{"formula": "NbCrGaC", "sg": "P63mc", "xc": "PBEsol", "minimum optical phonon frequency ω_min at the Γ point (imaginary modes negative) [cm-1]": 91.93}
{"formula": "MgTiZn", "sg": "P4/nmm", "case": "In atom occupying a Mg lattice site, sublattice concentration 1/8", "xc": "BEEF-vdW", "density of states N(E) averaged over approximately EF ± 0.4 eV [states/eV per atom]": 0.789}
{"formula": "Bi2Te3-type diindium tritelluride", "sg": "R-3m", "case": "I atom occupying a Te lattice site (6-fold site), sublattice concentration 1/21", "xc": "HSE06+D3(BJ)", "substitutional energy [eV]": -0.9}
{"formula": "alpha-yttrium sulfide fluoride", "xc": "HSE06", "calculated minimum vertical band gap [eV]": 2.237}
{"formula": "Zr5Al2Sn", "sg": "Fmmm", "case": "neutral Zr vacancy (14-fold site), supercell size: 32 atoms, reference: pure elements", "xc": "PET-OMat-S (machine-learned potential)", "E_f [eV]": 2.5}
{"formula": "Sc5SiSeS4", "sg": "C2/m", "xc": "PBEsol", "density of states N(E) averaged over approximately EF ± 0.4 eV [states/eV per atom]": 0.210, "ΔH_mix relative to Sc5SiSe5 (C2/m) and Sc5SiS5 (C2/m) [meV atom⁻¹]": -0.423}
{"formula": "Zr2Pt2GaSb (110) surface", "sg": "I-42d", "case": "thickness t = 6.6 Å", "xc": "r2SCAN", "WF [eV]": 4.0}
{"formula": "Cd2HgSeTe2", "sg": "Cm", "xc": "PET-OMAD-S (machine-learned potential)", "remark": "without LO-TO splitting", "ω_max(Γ) [cm-1]": 175}
{"formula": "Ti5Se4", "sg": "I4/m", "case": "Te substituting for Se, 1 in 12", "xc": "PBEsol", "density of states N(E) averaged over approximately EF ± 0.4 eV [states/eV per atom]": 0.748}
{"formula": "Cs3Rb2CuBiSb", "sg": "R3m", "xc": "PET-OMat-S (machine-learned potential)", "speed of sound (shear waves, polycrystal) [km/s]": 1.163, "Debye temperature from elastic wave velocities [K]": 108.7}
{"formula": "In3Ga3WO12", "sg": "R3", "case": "neutral Ga vacancy, 38 atoms per supercell", "xc": "HSE06", "calculated largest Eg near the Fermi energy [eV]": 2.064, "calculated ε(lowest unoccupied) − ε(highest occupied) [eV]": 2.064, "net μ_spin per cell [μB]": 3, "largest on-site spin moment [μB]": 1.011}
{"formula": "ordered In0.25Al0.75P (010) surface", "sg": "Cm", "case": "thickness t = 9.8 Å", "xc": "mBEEF", "calculated Eg [eV]": 2.2}
{"formula": "Co3Al2Si", "sg": "P4/mmm", "xc": "HISS", "density of states N(E) averaged over approximately EF ± 0.2 eV [states/eV per atom]": 0.242, "spin polarisation in the vicinity of the Fermi level [%]": -0.93, "largest on-site spin moment [μB]": 1.058}
{"formula": "CuAl2-type iron digermanide", "case": "Cr atom occupying a Fe lattice site, sublattice concentration 1/8", "xc": "HSE06", "remark": "doubtful", "substitutional energy [eV]": 0.3}
{"formula": "HgSnS (010) surface", "sg": "P21/m", "case": "thickness t = 11.9 Å", "xc": "PBEsol+D3(BJ)", "remark": "doubtful: it includes the strain energy of another functional's geometry", "surface energy σ [J m⁻²]": 0.6}
{"formula": "D03 triiron aluminide", "case": "Cr atom occupying a Fe lattice site (next to 8 Fe), sublattice concentration 1/24", "xc": "BEEF-vdW", "remark": "doubtful: it includes the strain energy of another functional's geometry", "substitutional energy [eV]": 0.5}
{"formula": "SrMgPd2Ga (100) surface", "sg": "I-4m2", "case": "thickness t = 6.3 Å", "xc": "r2SCAN", "density of states N(E) averaged over approximately EF ± 0.2 eV [states/eV per atom]": 0.486}
{"formula": "SrGa4O7", "sg": "C2/c", "xc": "SevenNet-l3i5 (machine-learned potential)", "enthalpy of formation [eV/atom]": -2.1}
{"formula": "U2PN2", "sg": "P-3m1", "xc": "PBEsol", "net spin moment [μB per atom]": 0.3}
{"formula": "CaNi4Sn6", "sg": "I-42m", "xc": "HSE06", "remark": "doubtful: it includes the strain energy of another functional's geometry", "enthalpy of formation [eV/atom]": -0.3}
{"formula": "Rh2O3(II)-type iron(III) oxide (100) surface", "case": "thickness t = 13.8 Å", "xc": "PBEsol", "remark": "doubtful", "surface energy σ [J m⁻²]": 1.0, "observed": "Fe2O3 (R-3c): mean surface energy 1.35 J/m² (300 K)"}
{"formula": "AuCuSn2 (11-20) surface", "sg": "R-3", "case": "thickness t = 11.0 Å", "xc": "r²SCAN+SOC", "density of states N(E) averaged over approximately EF ± 0.2 eV [states/eV per atom]": 0.417}
{"formula": "Ba3LaSr4Zn2", "sg": "Amm2", "xc": "r2SCAN", "volume [Å³ per atom]": 46}
{"formula": "ThZn4", "sg": "I4/mmm", "case": "Al atom occupying a Zn lattice site (4-fold site), sublattice concentration 1/20", "xc": "r²SCAN+SOC", "density of states N(E) averaged over approximately EF ± 0.4 eV [states/eV per atom]": 0.459}
{"formula": "Hf2ZrN2", "sg": "R3m", "case": "(11-20) surface, 11.2 Å film", "xc": "HSE12s", "remark": "doubtful: it includes the strain energy of another functional's geometry", "surface energy σ [J m⁻²]": 2.4}
{"formula": "KMnTe2", "sg": "I-4m2", "xc": "LDA", "net spin moment [μB per atom]": 1.0}
{"formula": "hcp cobalt", "sg": "P63/mmc", "xc": "EAM (force field)", "volume [Å³ per atom]": 11, "observed": "volume 11.08 Å³/atom (diffraction)"}
{"formula": "Au2Ag4InSn3", "sg": "Amm2", "xc": "HSE06", "density of states N(E) averaged over approximately EF ± 0.4 eV [states/eV per atom]": 0.323}
{"formula": "ordered GaTe0.375Se0.625", "sg": "Cm", "case": "neutral Se vacancy (site 3 of 5), 32 atoms per supercell", "xc": "HSE06+D3(BJ)", "calculated largest Eg near the Fermi energy [eV]": 0.990, "calculated ε(lowest unoccupied) − ε(highest occupied) [eV]": 0.990}
{"formula": "BaZnTiSe4", "sg": "P4/nbm", "case": "(100) surface, 12.2 Å film", "xc": "HSE06", "conduction band minimum below the vacuum level [eV]": 3.7}
{"formula": "Zr5Te6", "sg": "P-3m1", "case": "Cl atom occupying a Te lattice site (site 1 of 3), sublattice concentration 1/18", "xc": "r²SCAN+SOC", "remark": "doubtful: it includes the strain energy of another functional's geometry", "substitutional energy [eV]": -0.2}
{"formula": "InCrFBr2", "sg": "P4/mmm", "xc": "HSE06", "largest on-site spin moment [μB]": 3.298}